orthorhombic SiSe2 in Ibam by r2SCAN+rVV10 => E$_f$ -0.49 eV atom⁻¹ [experimental value: formation enthalpy -180 kJ/mol (298 K, thermochemical tables)]
NaCl-type YbO by HSE06 hybrid DFT => computed smallest direct band-gap energy E$_g$,dir 1.03 eV, mass per unit volume 10.83 g/cm3 [experimental value: YbO (Fm-3m): band gap 0.25 eV (film, optical absorption)]
Ce$_5$AsTe$_2$F$_8$ in R3m by r2SCAN+U => shear modulus 38 GPa, Young modulus 99 GPa
VGdN$_2$S in Cmcm by DFT (PBE) => volume 14.0 Å³/atom
LaNi2Sn2 in P21/m, no spin by r2SCAN meta-GGA => bulk modulus K 101 GPa
RbTaB$_2$O$_6$ in R$\bar{3}$c by r2SCAN meta-GGA => bulk modulus K 61 GPa
beta-SeO2 in Pmc21 by HSE06 hybrid DFT => computed smallest direct band-gap energy E$_g$,dir 5.45 eV
ZnYCsTe$_3$ in Cmcm by r2SCAN meta-GGA => volume 36.9 Å³/atom [experimental value: volume 35.46 Å³/atom (153 K, diffraction)]